DFT results

MnGa, film, in (110) orientation,, roughly 9 Å in thickness, corresponding to a {100} face of the cubic parent | LDA | work function: 4.67 eV
fluorite-type CoSi2(111) slab, 18.6-Å-thick slab | r²SCAN | work function: 5.22 eV [measured: CoSi2 (Fm-3m): work function 4.4 eV]
IrRu2NiGe2(001) slab (P-4m2, No. 115), 6.2-Å-thick slab | GGA-PBE | work function: 4.49 eV
Ir2P (Fm-3m), (111) surface, 19.4 Å film | GGA-PBE | work function: 5.00 eV
full-Heusler FeCo2Ge(110) slab, 4.1-Å-thick slab | GGA-PBE | work function: 4.58 eV
AuPdSn2(11-20) slab (P-3m1, No. 164), 6.3-Å-thick slab | GGA-PBEsol | work function: 4.23 eV
Bi3SbSeTe5, neutral Se on the Bi site (site 1 of 3) in a sheet, simulation box of 20 atoms | r²SCAN (remark: doubtful) | work function: 5.33 eV
TiWNi4(100) slab (C2/m, No. 12), 15.4-Å-thick slab | revPBE | work function: 4.36 eV
Ni2GeSi(010) slab (Pmc21, No. 26), 17.2-Å-thick slab | LDA | work function: 4.47 eV
ZrPtSi2(010) slab (Pmc21, No. 26), 13.9-Å-thick slab | r²SCAN | work function: 3.02 eV
delafossite PdCoO2 (R-3m), (11-20) surface, 8.4 Å film | GGA-PBE | work function: 4.46 eV [measured: PdCoO2 (R-3m): work function 7.8 eV (single crystal, (0001) face, scanning tunnelling microscopy)]
PdAu(11-20) slab (R-3m, No. 166), 7.2-Å-thick slab | GGA-PBE | work function: 4.90 eV
B1 CdO(001) slab, 7.1-Å-thick slab | GGA-PBEsol (remark: doubtful) | work function: 4.95 eV
NbP(110) slab (I41md, No. 109), 4.7-Å-thick slab | rSCAN (remark: doubtful) | work function: 4.69 eV
HfTiN2(11-20) slab (P-6m2, No. 187), 4.6-Å-thick slab | GGA-PBE | work function: 3.68 eV
η-AuSn4(001) slab (Ccce, No. 68), 6.7-Å-thick slab | rev-vdW-DF2 | work function: 4.11 eV